indium gallium aluminum antimonide (InGa2Al3Sb6) (space group Pm), neutral vacant Ga site (site 1 of 2), 48-atom cell, from the pure elements
functional: TPSS
remark: doubtful: it includes the strain energy of another functional's geometry
formation energy E_f: 1.92 eV

Cs2OsCl5Br (space group I4mm), (100)-oriented surface, 14.6 Å film
functional: HSE12s
magnetic moment per atom: 0.22 μ_B/atom

ScZr2Co (space group Pnma), (110) surface, 7.6 Å film
functional: r2SCAN
electronic density of states near the Fermi level (within about 0.2 eV): 1.214 states/eV per atom

lithium chromium selenide (LiCrSe2) (space group P-3m1), (10-10)-oriented surface, 9.5 Å film
functional: MS0
remark: doubtful: it includes the strain energy of another functional's geometry
surface energy σ: 0.70 J/m2

monoclinic ZrO2, Ru substituting for Zr, 12.5% Ru
functional: HISS
calculated largest gap near EF: 3.313 eV
calculated E_LUMO − E_HOMO: 3.313 eV
net μ_spin per cell: 2 Bohr magnetons
largest local spin magnetic moment μ_spin: 1.335 Bohr magnetons
expt.: undoped ZrO2 (P21/c): band gap 5.5 eV

aluminum gallium sulfide (AlGa3S6) (space group Cm)
functional: r²SCAN+D3(BJ)
remark: doubtful: it includes the strain energy of another functional's geometry
E_f: -0.96 eV atom⁻¹

Ga9NAs8 (space group P31m), neutral H in an interstitial position, 36-atom cell
functional: HSE06
remark: doubtful
net μ_spin per cell: 0.500 Bohr magnetons
largest local spin magnetic moment μ_spin: 0.129 Bohr magnetons

intermetallic Mn2Fe2Co3Ni9 (space group Pmm2)
functional: PBEsol
E_f: -0.05 eV atom⁻¹

strontium manganese platinum silicide (Sr2MnPt3Si4) (space group C222), Cu substituting for Pt (4-fold site), 1 in 9
functional: PBEsol
ΔE_sub: 1.58 eV

Hg4PoTe3 (space group Pm-3m)
functional: RPA@r²SCAN
E_f: 0.00 eV atom⁻¹

InGa2Al5N8 (space group P-4m2), neutral Ga vacancy, 32-atom cell
functional: PBEsol
net μ_spin per cell: 3 Bohr magnetons
largest local spin magnetic moment μ_spin: 0.490 Bohr magnetons

In2Al3P5 (space group R3m)
functional: PET-OMAD-S (machine-learned potential)
θD^el: 382.0 K

WMoS2Se2 (space group P2/m), 2D form, 2 layers
functional: HSE06+D3
calculated direct band gap: 2.132 eV
expt.: WMoS2Se2 (alloy, P63/mmc): optical gap 1.74 eV (nanostructure, UV-Vis absorbance)

intermetallic Au8In (space group C2/m)
functional: GAM
remark: doubtful: it includes the strain energy of another functional's geometry
E_f: 0.01 eV atom⁻¹

platinum sulfide (PtS2) (space group Fd-3m), (001)-oriented surface, 10.0 Å film
functional: r2SCAN
electron affinity: 5.32 eV

CoPtNi3Cu2Al7 (space group Amm2)
functional: PET-OMat-S (machine-learned potential)
volume: 12.7 Å3/atom